First-principles data

C1 Se1 Zn3 (Pmmm, no. 47)
functional: rSCAN
remark: doubtful: it includes the strain energy of another functional's geometry
heat of formation: 0.18 eV/atom

Co1 Fe1 Ni1 Pt1 (Pmmm, no. 47), under biaxial strain of +1.6% in the (010) plane, other dimensions fixed
functional: DFT-PBEsol
magnetization M: 1.40 μB per atom
experiment: unstrained Fe0.25Co0.25Ni0.25Pt0.25 (alloy, Fm-3m): saturation moment per atom 1.464 μB (magnetization isotherm at 50 K)

Cd3 Hg1 Te4 (P-43m, no. 215)
functional: revTPSS
theoretical band gap Eg: 0.61 eV
experiment: Cd0.75Hg0.25Te (alloy, F-43m): optical gap 1.03 eV (film, electrodeposited, annealed at 300 C, optical absorption)

Bi2 Ca1 O6 Sn1 (R-3, no. 148), biaxial ε∥ = -1.5%, (0001) plane
functional: MACE-MPA-0+D3(BJ) (machine-learned potential)
average volume per atom: 14.8 Å3/atom

Ba1 K2 S2 (P-3m1, no. 164)
functional: DFT-PBE
theoretical smallest valence-to-conduction band gap at the same k-point: 2.765 eV

Ge1 O7 Sc2 Si1 (Cm, no. 8)
functional: MACE-MPA-0+D3(BJ) (machine-learned potential)
lowest optical phonon frequency at Γ (imaginary shown as negative): 92.02 1/cm

As2 Cd1 O6 (P-31m, no. 162)
functional: vdW-DF
Voigt–Reuss–Hill shear modulus: 57.90 GPa
E_Hill: 149.6 GPa
elastic modulus C11: 268.3 GPa
elastic modulus C12: 113.7 GPa
elastic modulus C13: 60.51 GPa

Cd3 S5 Se1 Zn3 (P3m1, no. 156)
functional: Stillinger-Weber (force field)
bulk elastic modulus: 74 GPa

PtPdGeSi (Pmn21)
functional: DFT-PBEsol
density of electronic states g(E) within roughly 0.4 eV on either side of the Fermi level: 0.261 states/eV per atom
relative energy vs. Pm ordering: -3.297 meV per atom

h-YFeO3 (P63/mmc, no. 194), under biaxial strain of +4.5% in the (0001) plane, other dimensions fixed
functional: SCAN
remark: not the ground state
maximum atom-resolved spin moment: 4.122 Bohr magnetons

ZrTi2O6 (C2)
functional: DFT-PBEsol
remark: doubtful
theoretical density: 2.474 g cm⁻³
lattice parameter b: 5.733 Å
unit cell dimension c: 6.410 Å
β angle of the conventional unit cell: 90.92 °
experiment: ZrTi2O6 (srilankite, Pbcn): density 4.77 g/cm³

In2AlN3 (Immm)
functional: DFT-PBEsol
Voigt–Reuss–Hill shear modulus: 119.2 GPa
E_Hill: 298.0 GPa
Poisson's ratio νH in the Hill approximation: 0.250
vL (polycrystal): 6.972 km/s
polycrystalline shear wave velocity: 4.026 km/s

Ge1 S1 Se1, 2D sheet, using the SnSSe cell parameters
functional: DFT-PBEsol
remark: doubtful
ionization energy: 6.31 eV

BaBi2V2O9 (Cmc21)
functional: DFT-r2SCAN
maximum atom-resolved spin moment: 0.000 Bohr magnetons

O5 Ta2 (Pmm2, no. 25), uniaxial strain ∥ [001]: +1%
functional: DFT-r2SCAN
reciprocal of the direction-averaged inverse hole effective mass: 1.829 m₀
strain energy Es: 1.205 meV per atom
uniaxial normal stress (compression negative): 3.226 GPa

Sn1 Te1 (P63/mmc, no. 194), relaxed from the NiAs structure type
functional: DFT-PBEsol
theoretical band gap Eg: 0.00 eV
experiment: Sn1 Te1 (NaCl type, Fm-3m): band gap 0.3 eV

Eu1 Sr1 (Cmmm, no. 65)
functional: DFT-PBEsol
density of electronic states g(E) within roughly 0.4 eV on either side of the Fermi level: 2.192 states/eV per atom
Voigt–Reuss–Hill shear modulus: 8.44 GPa
E_Hill: 21.05 GPa
maximum atom-resolved spin moment: 7.114 Bohr magnetons

Hf1 Li2 Ni1 S4 (P2/m, no. 10), using the Li2NiTiS4 cell parameters
functional: rSCAN
density of electronic states g(E) within roughly 0.2 eV on either side of the Fermi level: 0.239 states/eV per atom

Br1 Cs2 H1 (P4/mmm, no. 123)
functional: PET-MAD-S 1.6 (machine-learned potential)
lowest optical phonon frequency at Γ (imaginary shown as negative): 31.14 1/cm

Se1 Te1 W1 (P63mc, no. 186)
functional: HSE06@PBE
theoretical band gap Eg: 1.22 eV

Cu3Si4O12 (Im-3)
functional: SevenNet-l3i5 (machine-learned potential)
lowest optical phonon frequency at Γ (imaginary shown as negative): 196.1 1/cm

Nb2 Se7 Ta2 Te1, 2D sheet
functional: DFT-PBEsol
density of electronic states g(E) within roughly 0.2 eV on either side of the Fermi level: 0.636 states/eV per atom

Ge1 Li8 O6 (P63cm, no. 185), uniaxial strain ∥ [1-100]: +1%
functional: rigid-ion Morse (force field)
average volume per atom: 9.6 Å3/atom
experiment: unstrained Ge1 Li8 O6 (P63cm): volume 9.37 Å³/atom (diffraction)

As1 Ga1 P2 S6 (P21, no. 4)
functional: rev-vdW-DF2
reciprocal of the direction-averaged inverse hole effective mass: 0.672 m₀